We ran revPBE on PtCu3 [Pm-3m] and found that its a is 3.753 angstrom. In the lab, it shows a = 3.682 Å (ordered Cu3Au type).
When monoclinic potassium lutetium tungstate [C2/c] is calculated with B3LYP, the a is 10.909 angstrom, the b-axis lattice constant is 10.373 angstrom, the lattice parameter c is 7.589 angstrom and the unit-cell angle β is 131.45 degrees. Measurements on it find a = 10.576, b = 10.214, c = 7.487 Å (single crystal, single-crystal X-ray diffraction, on the paper's own axes).
When CeIn3 [Pm-3m] is calculated with DFT (PBE), the a is 4.718 angstrom. When it is measured, a = 4.689 Å.
We ran revPBE+D3 on alpha-beryllium chloride and found that its calculated VBM–CBM gap is 6.60 eV.
We ran diffusion Monte Carlo on rock-salt lithium chloride (using the r²SCAN-relaxed structure) and found that its energy of cohesion is 3.58 eV/atom. Experimentally, LiCl (Fm-3m) has a cohesive energy of 682 kJ/mol (heats of formation).
We ran HSE06 hybrid DFT on monoclinic Na2In2SiS6 [Cc] (using the r²SCAN-relaxed structure) and found that its calculated VBM–CBM gap is 3.46 eV. As measured, Na2In2SiS6 (Cc) has a band gap of 3.27 eV (monoclinic).
When mullite-type BiMn2O5 is calculated with optB86b-vdW, the shear modulus (isotropic average) is 72.4 GPa, the isotropic Young's modulus is 187 GPa, the ν_iso is 0.293, the c11 is 175 GPa, the c12 is 108 GPa and the c13 is 98.2 GPa.
When scheelite-type lead molybdate is calculated with PBE+D3 (remark: D3 may have made this false; without LO-TO splitting), the highest Γ-point phonon frequency is 862 cm-1. Experimentally, it has a highest zone-centre phonon of 876 cm⁻¹ (tetragonal wulfenite, powder, Raman spectroscopy).
We ran r²SCANh on tetragonal beryllium iodide [I41/acd] and found that its calculated smallest direct gap is 5.23 eV.
We ran r²SCAN+D3 on rhombohedral K2Ca(CO3)2 [R-3m] and found that its V/N is 13.4 Å3/atom. In the lab, it shows a volume of 13.76 Å³/atom (diffraction).
We ran r²SCAN+D4 on tetragonal CeRhIn5 [P4/mmm] and found that its V/N is 23.4 Å3/atom.
We ran r²SCANh on orthorhombic NaB15 [Imma] and found that its calculated smallest direct gap is 0.41 eV.